First-principles data

According to PET-OMAD-S+D3(BJ) (machine-learned potential), the (001) surface plane of cubic RbBH4 (space group F-43m) (7.0 Å slab) has a surface energy σ of 0.22 J m⁻².

According to RPBE, rock-salt CaSe (space group Fm-3m) (remark: doubtful: it includes the strain energy of another functional's geometry) has a ΔH_f of -2.07 eV atom⁻¹. In experiments on it, the formation enthalpy is -88 kcal/mol, or -1.91 eV/atom (298 K).

At the GFN1-xTB (tight binding) level, ZrS3 (space group P21/m) (remark: doubtful: it relaxed to a cell whose proportions differ from the given one's by over 8%) shows a K_0 of 54 GPa.

According to rev-vdW-DF2, a neutral Cu interstitial in PbBi2Te4 (space group R3m) (28-atom cell) has a maximum atomic displacement in the host lattice of 0.302 angstrom.

At the r²SCAN+rVV10 level, the (0001) surface plane of C40 NbSi2 (10.9 Å slab) (remark: doubtful: it includes the strain energy of another functional's geometry) shows a surface energy σ of 2.67 J m⁻².

At the PBEsol level, a thin film exposing the (001) face of Sr2CuO4 (approximately 12 Å thick, indexed in the ordered unit cell, with Pb on the outermost Sr sites) shows a computed bandgap of 0.00 eV.

At the LDA+SOC level, the (11-20) surface plane of delta-WN (8.5 Å slab) shows a D(E) averaged from about 0.2 eV below to about 0.2 eV above E_F of 0.525 states/eV per atom.

At the PET-MAD-S 1.6 (machine-learned potential) level, a sheet of Mo2Re2SeS7 shows a ΔH_f of -0.66 eV atom⁻¹.

At the LAK level, a neutral N interstitial in WMo2C3 (space group P-6m2) (24-atom cell) shows a D(E) averaged from about 0.4 eV below to about 0.4 eV above E_F of 0.164 states/eV per atom.

According to PBE, AgZn3 (space group P-6m2) has a ΔH_f of -0.03 eV atom⁻¹. Experiment gives AgZn3 (P63/mmc) a formation enthalpy of -21.8 kJ/mol (298 K).

According to PET-MAD-S 1.6+D3(BJ) (machine-learned potential), a 2D slab of Bi2Te3 (space group R-3m) (1L nanosheet) has a ΔH_f of -0.22 eV atom⁻¹.

At the r²SCAN level, C substituting for N (next to 3 Si) in Ge3Si3N8 (space group R3) (1 in 16) shows a lattice parameter along the a axis of 9.450 angstrom, a c lattice constant of 5.715 angstrom, an average of the 3 shortest interatomic distances from the doping site of 1.869 angstrom and a volumetric strain based on volume per atom of 1.255 %.

According to PBE, the (110) surface plane of bcc Mo (11.1 Å slab) has a surface energy σ of 2.89 J m⁻². Experiment gives Mo (Im-3m) a mean surface energy of 3 J/m².

At the vdW-DF2 level, a Sb substitutional on Se (Sb_Se) (next to 3 Cr) in CrPtSe4 (space group P-3m1) (on 1 of 16 sublattice sites) shows a D(E) averaged from about 0.4 eV below to about 0.4 eV above E_F of 0.308 states/eV per atom, a spin polarisation near the Fermi level of 25.35 %, a total magnetization of the cell of 9.859 μ_B and a highest spin moment of any atom of 2.862 μ_B.

According to MACE-MPA-0+D3(BJ) (machine-learned potential), ordered Cd0.25Hg0.75I1.25Br0.75 (space group Pmm2) has a maximum zone-centre vibrational frequency of the computational cell of 162.6 cm⁻¹ and a CdHg3I8–CdHg3Br8 mixing energy (Pmm2 endmembers as reference) of 0.014 meV/atom.

According to PBE, BeZnO2 (space group I-42d) has a computed largest spacing between adjacent energy levels near the Fermi level of 2.695 eV and a computed gap between the highest occupied and lowest unoccupied levels of 2.695 eV.